Calculated properties

InAuCuSn (#156) / PET-MAD-S 1.6 (machine-learned potential) / G_Hill 18.34 GPa / Young's modulus (Voigt–Reuss–Hill average) 51.13 GPa / elastic constant C11 93.95 GPa / elastic constant C12 79.69 GPa / elastic constant C13 59.36 GPa / elastic constant C33 142.5 GPa
HfTaC2 (#123) / PET-OMAD-S (machine-learned potential) / G_Hill 167.8 GPa / Young's modulus (Voigt–Reuss–Hill average) 416.5 GPa / largest normal-mode wavenumber at the simulation cell's Brillouin-zone center 631.7 cm-1 / alloy formation enthalpy from the Fm-3m parent compounds TaC and HfC -39.30 meV atom⁻¹ / polycrystalline Poisson's ratio ν (Hill average) 0.241 / polycrystalline longitudinal sound velocity 5.960 km s⁻¹ [expt.: HfTaC2 (alloy, Fm-3m): Young's modulus = 549 GPa (95.7% dense)]
K4I3F (#221) / PBEsol / G_Hill 6.95 GPa / Young's modulus (Voigt–Reuss–Hill average) 17.75 GPa / largest normal-mode wavenumber at the simulation cell's Brillouin-zone center 138.2 cm-1 / polycrystalline Poisson's ratio ν (Hill average) 0.278 / polycrystalline longitudinal sound velocity 2.775 km s⁻¹ / transverse sound velocity v_t of the polycrystalline aggregate 1.538 km s⁻¹
InAl2Sb2As (I-4m2) / PET-OMat-S (machine-learned potential) / G_Hill 25.83 GPa / Young's modulus (Voigt–Reuss–Hill average) 65.92 GPa / elastic constant C11 88.68 GPa / elastic constant C12 22.09 GPa / elastic constant C13 37.56 GPa / elastic constant C33 70.39 GPa